Crystal, Symmetry, Case, Functional, Remark, Result, observed
SrPbTeO6, P312, "neutral O interstitial, 27-atom cell", GW (G₀W₀@PBEsol), -, calculated widest gap near the Fermi level 2.812 eV; calculated gap between filled and empty levels 2.812 eV, -
YLiFr2At6, "I4/mmm, #139", "Te_{At}, 1 in every 18 substituted", CAM-B3LYP, doubtful, calculated widest gap near the Fermi level 3.337 eV, -
orthorhombic diantimony triselenide, -, "Ti_{Sb} (3-fold site), 1 in every 16 substituted", HSE06 hybrid DFT, -, calculated widest gap near the Fermi level 1.272 eV; calculated gap between filled and empty levels 1.272 eV; net spin moment of the cell 1 μB; largest spin moment on one atom 0.892 μB, undoped Sb2Se3 (Pnma): band gap = 1.18 eV (298 K)
In2S3, I41/amd, -, HISS, -, calculated widest gap near the Fermi level 2.537 eV; calculated gap between filled and empty levels 2.537 eV, "band gap = 2.0 eV (beta, tetragonal, single crystal, optical absorption)"
Pb6S2Se3Te, "Pm, #6", -, GW (G₀W₀@r2SCAN), -, calculated widest gap near the Fermi level 0.644 eV; calculated gap between filled and empty levels 0.644 eV, -
CaSr2I6, -, "Se_{I} (next to 2 Ca and 1 Sr) in a sheet, 1 in every 18 substituted", r2SCAN meta-GGA, -, calculated widest gap near the Fermi level 2.938 eV; calculated gap between filled and empty levels 1.269 eV, -
HgCdMg2Se4, "P1, #1", -, r2SCAN meta-GGA, -, calculated widest gap near the Fermi level 1.407 eV; calculated gap between filled and empty levels 1.407 eV, -
SnHf3O8, "P2, #3", "vanadium dopant on a hafnium site (site 1 of 3), 1 in every 6 substituted", DD-RSH-CAM, doubtful, calculated widest gap near the Fermi level 5.425 eV, -
zircon gadolinium orthovanadate, -, "Zr_{V}, with 16.7% zirconium", HSE06 hybrid DFT, -, calculated widest gap near the Fermi level 4.106 eV; calculated gap between filled and empty levels 0.000 eV; net spin moment of the cell 41 μB; largest spin moment on one atom 6.848 μB, -
AgRuF6, "R-3, #148", -, r2SCAN meta-GGA, -, calculated widest gap near the Fermi level 0.809 eV; calculated gap between filled and empty levels 0.809 eV, -
In3AlP2As2, C2, -, HSE03, -, calculated widest gap near the Fermi level 1.306 eV; calculated gap between filled and empty levels 1.306 eV, -
Al3AgAs2Se2, "P-4m2, #115", -, HSE06 hybrid DFT, -, calculated widest gap near the Fermi level 2.067 eV; calculated gap between filled and empty levels 2.067 eV, -
MnK2Cl4Br2, "I4/mmm, #139", -, GW (G₀W₀@r2SCAN), -, calculated widest gap near the Fermi level 2.693 eV; calculated gap between filled and empty levels 2.693 eV, -
Al3Ga4P4As3, "Cm, #8", -, DFT (PBEsol), -, calculated widest gap near the Fermi level 1.326 eV; calculated gap between filled and empty levels 1.326 eV, -
ZrGe2N4, "Cc, #9", "Sn_{Zr}, 1 in every 4 substituted", TPSSh, -, calculated widest gap near the Fermi level 2.108 eV; calculated gap between filled and empty levels 2.108 eV, -
GaRbSbH, "P3m1, #156", "Si_{Sb}, 1 in every 9 substituted", HSE06 hybrid DFT, -, calculated widest gap near the Fermi level 1.399 eV; calculated gap between filled and empty levels 0.000 eV, -
ferroelectric LiTaO3, R3c, -, r2SCAN meta-GGA, -, calculated widest gap near the Fermi level 4.270 eV; calculated gap between filled and empty levels 4.270 eV, band gap = 4.7 eV
Ge7Si, P21/m, "P substituting for Si, 1 in 6", HSE06 hybrid DFT, -, calculated widest gap near the Fermi level 0.341 eV; calculated gap between filled and empty levels 0.000 eV, -
RuTiO3, "R-3, #148", "neutral Ti_{Ru}, 40-atom supercell", HSE06 hybrid DFT, -, calculated widest gap near the Fermi level 1.701 eV; calculated gap between filled and empty levels 0.000 eV, -
ordered Ge0.75Si0.25, "C2, #5", -, DFT (PBEsol), -, calculated widest gap near the Fermi level 0.613 eV; calculated gap between filled and empty levels 0.613 eV, -
Cd3SSe2, "P63mc, #186", -, r2SCAN+D3(BJ)-ATM, -, calculated widest gap near the Fermi level 1.185 eV; calculated gap between filled and empty levels 1.185 eV, -
CrLi2F6, "P42/mnm, #136", -, M05, doubtful, calculated widest gap near the Fermi level 2.889 eV, -
Ga9NAs8, "P31m, #157", -, HSE06 hybrid DFT, -, calculated widest gap near the Fermi level 0.396 eV; calculated gap between filled and empty levels 0.396 eV, -
VMgO3, "Cmcm, #63", -, DD-PBE0, doubtful, calculated widest gap near the Fermi level 5.076 eV, -